According to PBE, zinc-blende GaBi [F-43m] (P = 1 GPa) (remark: without LO-TO splitting) has a highest zone-center phonon of 176 cm⁻¹.
According to MACE-MPA-0 (machine-learned potential), Co2 Fe2 Mn1 Ni7 [Pmmm] has a formation energy of -0.1 eV per atom.
At the r2SCAN level, As2 Ge1 S2 Te2 [I-4m2] shows a formation energy of 0.1 eV per atom.
According to PBEsol, layered LiNbO<sub>2</sub> (-3.6% axial strain along [0001] at fixed cross-section) has a mean distance to the nearest neighbour of 2.071 Å, a shortest distance from Li to its first shell of neighbours of 2.057 Å and a longest distance from Li to its first shell of neighbours of 2.057 Å.
At the PET-OMat-S (machine-learned potential) level, Ni2GeSi [Pmn21] (+1% biaxial strain in the (001) plane) shows a volume of 13 Å³ per atom.
According to PET-OMAD-S (machine-learned potential), BaSrHf2O6 [P4/mmm] (+1.6% biaxial strain in the (110) plane, other dimensions held) has an energy relative to the unstrained cell of 8.430 meV/atom and a mean in-plane stress, positive in tension of 5.793 GPa.
According to rSCAN, rutile GeO2 [P42/mnm] (started as rutile) has a calculated smallest direct gap of 1.916 eV. As measured, it has a band gap of 4.68 eV (rutile, 10 K, optical absorption).
At the PBEsol level, Ge1 Si9 [Cm] (-2% uniaxial strain parallel to [010]) (remark: doubtful: the gap is so narrow that the bands may be inverted) shows a hole mass (harmonic mean over directions) of 0.210 m_e.
At the rSCAN level, O3-type NaCrO<sub>2</sub> shows a largest spin moment on one atom of 2.903 μB.
According to PBE+D3, Cd2 Mg3 O8 Zn3 [P3m1] (-1.5% uniaxial strain parallel to [1-100]) has a hole mass (harmonic mean over directions) of 0.792 m_e.
At the MACE-MPA-0 (machine-learned potential) level, Al2 Ga1 In1 O6 [P-3m1] shows a bulk modulus of 188 GPa.
At the PBE0 level, Lu1 O3 Y1 [R3c] (+1.5% uniaxial strain parallel to [11-20]) (remark: doubtful: it includes the strain energy of another functional's geometry) shows an energy relative to the unstrained cell of 0.853 meV/atom.